With PET-MAD-S 1.6 (machine-learned potential), we obtain for ordered In0.75Al0.25P (space group Amm2) (uniaxial strain ∥ [010]: +2%, transverse dimensions constant) a ΔE vs. the undeformed cell of 3.519 meV/atom and a uniaxial normal stress (compression negative) of 2.304 GPa.
With GW (G₀W₀@PBE), we obtain for ordered Ga0.5Al0.5As (space group Pmn21) a computed Eg of 1.82 eV.
Calculations on ordered Sn0.125Ge0.125Si0.75 (space group P-42m) (at p = 2 GPa) with DFT (LDA) (remark: without LO-TO splitting) yield a highest phonon wavenumber at q = 0 (without LO–TO splitting) of 478 cm^-1.
With r2SCAN+rVV10, we obtain for PbSb2O6 (space group R3) (remark: doubtful) a hole effective mass mh* harmonically averaged over directions of 4.740 m_e.
Calculations on Ba2LaTaO6 (space group R-3) (under biaxial strain of +4.5% in the (0001) plane) with DFT-PBE yield a computed Eg of 3.20 eV.
With DFT-PBEsol, we obtain for a two-dimensional (2D) nanosheet of HfSe2 (remark: without LO-TO splitting) a highest phonon wavenumber at q = 0 (without LO–TO splitting) of 227 cm^-1.
With DFT-PBE, we obtain for HfGe2NbO8 (space group C222) a largest O–ligand distance in the first coordination shell of 2.132 angstrom.
With rSCAN, we obtain for a two-dimensional (2D) nanosheet of WPCl (ε_biax = +2% in plane) (remark: doubtful) an electron affinity χ of 5.67 eV.
As measured, unstrained CuGaS2 (I-42d) has a volume of 18.72 Å³/atom (diffraction). Calculations on chalcopyrite CuGaS2 (under biaxial strain of +2.4% in the (100) plane) with DFT (r2SCAN) yield an average volume per atom of 18.9 A^3/atom.
Experiment gives unstrained InAs (F-43m) a volume of 27.79 Å³/atom (diffraction). Calculations on zinc-blende InAs (under biaxial strain of -2% in the (001) plane) with DFT-PBEsol yield an average volume per atom of 27.7 A^3/atom.
When ZnSe (zincblende, F-43m) is measured, the bulk modulus is 62.4 GPa. Calculations on 6H-ZnSe (relaxed from P63mc) with Stillinger-Weber (force field) yield a K0 of 63 GPa.
With PET-OMat-S (machine-learned potential), we obtain for PtPd2NiSi4 (space group Pm) ((001) plane strained biaxially by -2.4%, remaining dimensions unchanged) a ΔE vs. the undeformed cell of 18.75 meV/atom and a ⟨σ∥⟩ (tension positive) of -9.232 GPa.
Calculations on Co3InN (space group Pm-3m) (-2% uniaxial strain along [111]) with RPBE yield an average volume per atom of 11.6 A^3/atom.
Measurements on Ta2O5 (Pmmm) find a volume of 12.73 Å³/atom (diffraction). With DFT-PBEsol, we obtain for Ta2O5 (space group Cmmm) (Cmmm starting structure) an average volume per atom of 13.8 A^3/atom.
With DFT (LDA), we obtain for RbPbI2Br (space group Pmmm) a cell parameter a of 4.362 angstrom, a unit cell dimension b of 5.672 angstrom, a unit-cell edge length c of 8.205 angstrom, a crystal density of 5.124 g/cm³, a nearest-neighbor distance averaged over all atoms of 3.204 angstrom and a shortest Rb–neighbor distance in the first coordination shell of 4.006 angstrom.
With DFT-PBE, we obtain for Mg10GeBi (space group C2) (remark: doubtful: the k-mesh, or the interpolation on it, may be too coarse) a cell parameter a of 10.99 angstrom, a unit-cell edge length c of 9.567 angstrom and a conventional-cell β of 107.9 deg.
Calculations on Ba2AlTaO6 (space group Fm-3m) with HSE06@PBE yield a computed direct gap Eg,dir of 5.479 eV.
With PET-MAD-S 1.6 (machine-learned potential), we obtain for NaPSeTe (space group R3m) an average volume per atom of 24.3 A^3/atom.
With PET-OMat-S (machine-learned potential), we obtain for Al3P2As (space group P3m1) (+3.38% shear strain between [11-20] and [1-100]) a ΔE vs. the undeformed cell of 3.819 meV/atom and a shear stress component of 1.633 GPa.
Calculations on a two-dimensional (2D) nanosheet of ordered VTe1.5S0.5 with rSCAN (remark: doubtful: the result may have an error that comes from the set-up or the analysis) yield an ionisation energy of 4.79 eV.
Experimentally, AlN (adamantine, P63mc) has a band gap of 6.2 eV (300 K). With rVV10, we obtain for AlN (space group P-6m2) a computed Eg of 1.87 eV.
With PET-MAD-S 1.6 (machine-learned potential), we obtain for KHfPBr2 (space group P-6m2) (remark: without LO-TO splitting) a highest phonon wavenumber at q = 0 (without LO–TO splitting) of 341 cm^-1.
Calculations on famatinite Cu3SbS4 (space group I-42m) (under biaxial strain of -0.75% in the (001) plane) with DFT (r2SCAN) yield an εzz (z normal to the (001) plane) of 0.936 %.
Calculations on a two-dimensional (2D) nanosheet of ordered Sn0.5Si0.25Ge0.25Se2 (ε_biax = +2.4% in plane) with DFT (LDA) yield an ionisation energy of 6.05 eV.
With DFT (LDA), we obtain for KSbS2 (space group R-3m) a K0 of 51 GPa.
Calculations on YAlN2 (space group P-6m2) with PET-OMat-S (machine-learned potential) (remark: without LO-TO splitting) yield a highest phonon wavenumber at q = 0 (without LO–TO splitting) of 639 cm^-1.
Calculations on Li3Ga2 (space group R-3m) (on the lattice of Li3Al2) with PW91 yield a DOS within ~0.2 eV of EF of 0.198 states/eV per atom.
Calculations on AuInSe2 (space group P-4m2) with PBEsol0 yield a computed Eg of 0.00 eV.
Calculations on SnGe2Te3 (space group I4/mmm) with DFT-PBEsol yield an average volume per atom of 27.6 A^3/atom.
With DFT-PBEsol, we obtain for Mn3CoO4 (space group R-3m) a heat of formation of -1.07 eV per atom.
With DFT-PBE, we obtain for CaF2-type NiSi2 (under uniaxial strain of +3.6% in the [001] direction) a computed Eg of 0.00 eV.
With DFT (r2SCAN), we obtain for ScIn2YN4 (space group P3m1) (under biaxial strain of +3% in the (11-20) plane) a cell parameter a of 3.710 angstrom, a unit-cell edge length c of 11.29 angstrom, a crystal density of 5.336 g/cm³, a nearest-neighbor distance averaged over all atoms of 2.168 angstrom, a shortest In–neighbor distance in the first coordination shell of 2.198 angstrom and a largest In–ligand distance in the first coordination shell of 2.233 angstrom.